Simulation summary

When a (010) slab of triclinic Cs₂₄Sn₇As₂Te₂₃ (#1) is calculated with r²SCAN, the E_surf is 0.18 J m⁻².
We ran r2SCAN+U+rVV10 on tetragonal V₂O₅ (vanadia) (#129) and found that its modulus of elasticity in shear is 39 GPa and its modulus of elasticity is 98 GPa.
When MnIn15Te7Se16I (Cm) is calculated with r2SCAN+rVV10, the modulus of elasticity in shear is 11 GPa and the modulus of elasticity is 27 GPa.
When triclinic GdAg₇TiV₇O₈F₃₂ (#1) is calculated with r²SCAN, the crystal density is 4.71 g/cm3, the signed distance to the hull of all other phases (positive above) is 27 meV atom⁻¹ and the atomisation energy per atom is 4.66 eV per atom.
When tetragonal Nb-Rh-Zn-Ga compound NbRh₄Zn₂Ga (#123) is calculated with r²SCAN, the E_f is -0.66 eV per atom.
We ran r2SCAN+rVV10 on orthorhombic RbYMnTe₃ (rubidium yttrium manganese telluride) (#63) and found that its elongation ratio of the Wulff shape is 1.07, its flatness of the Wulff polyhedron is 1.66, its fraction of the Wulff shape covered by the predominant {hkl} family is 35 %, its average surface energy γ_avg of the Wulff particle is 0.42 J m⁻², its formation energy of a 5 nm nanoparticle is -1.188 eV per atom and its sphericity of the equilibrium crystal shape is 0.87.
When monoclinic GeSiB₅ (#14) is calculated with DD-RSH-CAM with spin-orbit coupling, the calculated excess of the smallest direct bandgap over the fundamental bandgap at the DD-RSH-CAM level is 0.16 eV.
We ran an optimally tuned hybrid (PBE-based, with a spin-orbit correction) on TaIrSn (F-43m) and found that its offset of the lowest direct gap above the band gap, calculated with the optimally tuned hybrid is 0.73 eV.
When rhombohedral Tc₃GeAs₆ (#166) is calculated with r2SCAN+rVV10, the bulk modulus B is 167 GPa.
We ran r2SCAN+rVV10 on trigonal BiTa₃Nb₁₅Sb₁₀Te₃₁ (#156) and found that its modulus of elasticity in shear is 71 GPa and its modulus of elasticity is 172 GPa.
We ran r²SCAN on calcite-type indium orthoborate (#167) and found that its bulk modulus B is 175 GPa. In experiments on it, the bulk modulus is 158 GPa (synchrotron powder XRD in a diamond anvil cell at room temperature).
When cubic NaTbS₂ (sodium terbium sulfide) (#227) is calculated with r²SCAN, the ionisation energy of a hydrogen-like donor is 51.45 meV, the effective Bohr radius of a hydrogenic donor is 10.7 Å and the effective static dielectric constant seen by a point charge is 13.2.
We ran RPBE on rhombohedral BaSc₆In₇Te₁₄ (barium scandium indium telluride) (#148) (compare: mixture) and found that its RPBE equilibrium volume is 33.87 Å^3/atom and its RPBE formation energy is -0.860 eV per atom.
We ran r²SCAN on the (210) surface of D03 Fe3Co (Fm-3m) and found that its E_surf is 2.75 J m⁻².
When a (210) slab of full-Heusler Ni₂ZrSn (NM calculation) is calculated with r²SCAN, the WF is 4.03 eV.
We ran r²SCAN on mazorite (tribarium phosphate) and found that its ionisation energy of a hydrogen-like donor is 177.63 meV, its effective Bohr radius of a hydrogenic donor is 3.7 Å and its effective static dielectric constant seen by a point charge is 13.5.
When a (100) slab of orthorhombic Si₃P₄ (#31) is calculated with r²SCAN, the E_surf is 0.95 J m⁻².
When Mg7Zn3O10 (Pmmm) is calculated with r²SCAN, the cell volume per atom is 9.4 Å^3/atom.
We ran r2SCAN+rVV10 on GeSi4H2Br (C2/m) and found that its cell volume per atom is 20.7 Å^3/atom.
When a He interstitial in monoclinic YZr₃N₅ (yttrium zirconium nitride) (#8) is calculated with r²SCAN (remark: in a cell of 18 atoms), the He binding energy (one added atom) is -0.61 eV and the ΔV_rel(He_i) is 1.6 Å³.
We ran r²SCAN on orthorhombic CaTa₂O₆ (calcium metatantalate) (#62) and found that its crystal density is 7.40 g/cm3, its signed distance to the hull of all other phases (positive above) is -29 meV atom⁻¹ and its atomisation energy per atom is 7.15 eV per atom.
We ran HSEsol on rhombohedral LuZn₈Co₁₅S₃₂ (lutetium zinc cobalt sulfide) (#166) and found that its crystal density is 4.95 g/cm3 and its signed distance to the hull of all other phases (positive above) is 61 meV atom⁻¹.
When orthorhombic ZnSnP₂ (zinc tin diphosphide) (#26) is calculated with HSE, the calculated direct gap Eg^dir is 1.39 eV. Measurements on ZnSnP2 (I-42d) find a band gap of 1.62 eV.
When tetragonal ordered CdTe₀.₇₅Se₀.₂₅ (#121) (elements: metals) is calculated with r²SCAN, the lowest energy change on exchanging the positions of two dissimilar atoms is 3.79 eV.
When the (0001) surface of Pd2CuAg (R-3m) (sites: 1) is calculated with RPA, on RPBE's structures, the oxygen adsorption energy in the random phase approximation is 1.29 eV, the E_ads^RPA(OH) is 0.73 eV and the ΔE_O* − ΔE_OH* at the RPA level is 0.56 eV.
When Y3Al2B3O12 (Ia-3d) is calculated with r²SCAN, the cell volume per atom is 9.3 Å^3/atom.
We ran HSE06 with spin-orbit coupling where it matters, averaged at 300 K, over all directions on tetragonal ZnBe₃Se₄ (zinc beryllium selenide) (#121) and found that its direction-averaged hole mass from HSE06 is 0.62 mₑ.
When Ba3Sc2O5Cl2 (I4/mmm) is calculated with HSE, the calculated direct gap Eg^dir is 5.52 eV, the bandgap calculated with spin–orbit coupling (SOC) is 5.26 eV, the crystal density is 4.95 g/cm3 and the signed distance to the hull of all other phases (positive above) is -9 meV atom⁻¹.
We ran r2SCAN+rVV10 on orthorhombic BiAsTe₃ (#43) and found that its cell volume per atom is 33.7 Å^3/atom.
When tetragonal ordered UGe₀.₅Si₂.₅ (#139) is calculated with GGA-PBEsol, the crystal density is 8.85 g/cm3, the signed distance to the hull of all other phases (positive above) is 15 meV atom⁻¹ and the density of states at the Fermi level is 0.80 per eV per atom.
We ran r²SCAN on tetragonal AgCu₂SbSe₄ (#121) and found that its net spin moment is 0.00 μ_B/atom.
We ran r²SCAN on a (100) slab of triclinic HgIn₁₄Ge₆S₂₈ (#2) (remark: perhaps lowered by a distortion) and found that its E_surf is 0.32 J m⁻².